Simulation summary

At the PBEsol level, Ni2Ag2In5Bi (space group P3m1) shows a formation energy per atom of -0.01 eV/atom.
According to LAK, ordered Sc₃Te₀.₅Se₀.₅ (space group Amm2) has a density of states within about 0.2 eV of the Fermi energy of 0.999 states/eV per atom.
According to MACE-MPA-0+D3(BJ) (machine-learned potential), B-Ta₂O₅ ((001) plane strained biaxially by +1%) has a strain energy of 1.984 meV per atom and a mean in-plane stress (negative in compression) of 2.597 GPa.
According to HSE06, mercury thallium lead bromide (HgTl₂PbBr₄) (space group C2/m) ((100) plane strained biaxially by -0.5%) has a calculated minimum vertical band gap of 2.922 eV.
At the PET-OMat-S (machine-learned potential) level, vanadium cobalt antimonide (V₄Co₅Sb₅) (space group I4̄) shows a cell volume per atom of 17.1 Å³ per atom.
According to PBEsol, InNbP₂O₈ (space group C2/m) (at 6 gigapascals) has a strong-absorption onset (α = 10 μm⁻¹) of 1.112 eV, an index of refraction at 193 nm of 1.686 and an extinction coefficient κ (λ = 193 nm) of 1.011.
According to MACE-MPA-0+D3(BJ) (machine-learned potential), cesium manganese oxide (Cs₃MnO₄) (space group I4̄2m) has a frequency of the lowest Γ-point optical mode (negative values denote imaginary frequencies) of -42.68 1/cm.
At the PBEsol level, cobalt nickel germanide (CoNi₂Ge) (space group P4/mmm) shows an elastic constant C12 of 192.2 GPa, an elastic constant C13 of 160.7 GPa, an elastic constant C33 of 331.1 GPa, an elastic constant C44 of 128.5 GPa, a largest atomic spin magnetic moment of 0.629 μB and a MAE per atom (> 0 for easy axis) of 0.070 meV per atom.
According to PBEsol, intermetallic TaW₂Ti₄Cu₂ (space group C2/m) has a ΘD (elastic) of 285.9 K.
At the PBEsol level, intermetallic MoRu₅ (space group Cmmm) (remark: doubtful: two programs disagree under PBEsol) shows an extinction coefficient κ (λ = 589 nm) of 5.410 and an extinction coefficient κ (λ = 193 nm) of 2.589.
According to N12, chalcopyrite ZnSiP₂ ((110) plane strained biaxially by -1.6%) has a calculated bandgap energy of 1.29 eV. Measurements on ZnSiP2 (chalcopyrite, I-42d) find a band gap of 2.1 eV (earlier experiments on single crystals).
According to PET-OMat-S (machine-learned potential), intermetallic NbNiPd (space group Pmmn) has a cell volume per atom of 14.6 Å³ per atom.
At the HSE06 level, Na₂Ge₂Se₅ (space group P2₁/c) shows a cell volume per atom of 30.0 Å³ per atom. When Na2Ge2Se5 (Pna21) is measured, the volume is 26.54 Å³/atom (293 K, diffraction).
At the HSE06 level, intermetallic Pd₁₀Au₂In₃Bi (space group Pmmm) (remark: doubtful: it includes the strain energy of another functional's geometry) shows a formation energy per atom of -0.56 eV/atom.
According to PBEsol, intermetallic Co₂NiCu₂ (space group C2/m) has a minimum first-shell coordination distance d_min of Co of 2.358 Å and a distance from Co to its farthest first-shell neighbor of 2.537 Å.
According to PET-OMat-S (machine-learned potential), Na₂AgBi₃ZrS₈ (space group C2/m) has a formation energy per atom of -0.77 eV/atom.
At the r²SCAN level, lead hafnium niobium oxide (Pb₂HfNbO₆) (space group P4/mmm) shows a cell volume per atom of 13.7 Å³ per atom.
At the HSE06 level, Zn₄O₃Se (space group I4̄2m) (using the Zn₄O₃S cell parameters) shows a calculated minimum vertical band gap of 1.922 eV.
According to HSE06, intermetallic Ta₆CrMo₅ (space group Immm) ((010) plane strained biaxially by +3%) has a calculated bandgap energy of 0.00 eV.
According to r²SCAN, intermetallic TiNbCo₅Ni (space group Pmm2) (remark: doubtful) has a ρ of 8.769 g/cm³, an average nearest-neighbor distance of 2.516 Å, a cell length a of 3.617 Å, a length of lattice vector b of 3.627 Å, a c-axis length of 7.132 Å and a mean Ni-site bond distance (CN = 12) of 2.553 Å.
According to HSE06, Mo4WAl (space group C2/m) (-2% biaxial strain in the (001) plane) has a calculated bandgap energy of 0.00 eV.
According to r²SCAN+D3(BJ), lanthanum bromide (LaBr₃) (space group R3̄) (using the YBr₃ cell parameters) has an elastic constant C13 of 9.15 GPa, an elastic constant C33 of 24.47 GPa, an elastic constant C44 of 5.94 GPa and a Poisson's ratio νH in the Hill approximation of 0.376.
At the r²SCAN level, SrB2S4 (space group Cccm) shows a formation energy per atom of -1.11 eV/atom.
At the MACE-MPA-0 (machine-learned potential) level, silver indium aluminum selenide (Ag₃InAl₂Se₆) (space group I2₁2₁2₁) shows a frequency of the lowest Γ-point optical mode (negative values denote imaginary frequencies) of 22.38 1/cm.
At the TM level, C₆H₈In₂O₄ (space group P1̄) shows a CBM effective mass of 0.72 m0.
At the r²SCAN level, SbAlO3 (space group R3m) shows a cell volume per atom of 11.3 Å³ per atom.
According to PBEsol+DMFT, silver chromium tin sulfide (Ag₂Cr₂SnS₆) (space group C2/c) has a max. long-lived d moment (PM state) of 3.111 μB and a max. instantaneous d moment of 3.322 μB.
According to rSCAN, barium bismuth palladium oxide (BaBi₂PdO₅) (space group P4/mbm) has a calculated minimum vertical band gap of 1.661 eV.
According to HSE06, barium copper oxide (BaCu₂O₂) (space group I4₁/amd) ((110) plane strained biaxially by -3%) has a lattice strain Δd/d0 of the (110) planes of 4.587 %.
At the r²SCAN level, intermetallic Ag₉InSn₂ (space group P6̄m2) ((0001) plane strained biaxially by +3%, remaining dimensions unchanged) shows a density of states within about 0.4 eV of the Fermi energy of 0.306 states/eV per atom and a mean in-plane stress (negative in compression) of 4.498 GPa.
According to PBEsol, silver cadmium aluminum selenide (AgCd₂AlSe₄) (space group Pmm2) (remark: doubtful: it relaxed to a cell whose proportions differ from the given one's by over 8%) has a calculated bandgap energy of 0.00 eV.
At the LDA level, barium manganese molybdenum oxide (Ba₂MnMoO₆) (space group Fm3̄m) shows a largest atomic spin magnetic moment of 3.281 μB. In the lab, it shows an ordered moment of 4.04 μB (cubic rock-salt-ordered double perovskite, powder, for Mn, neutron diffraction).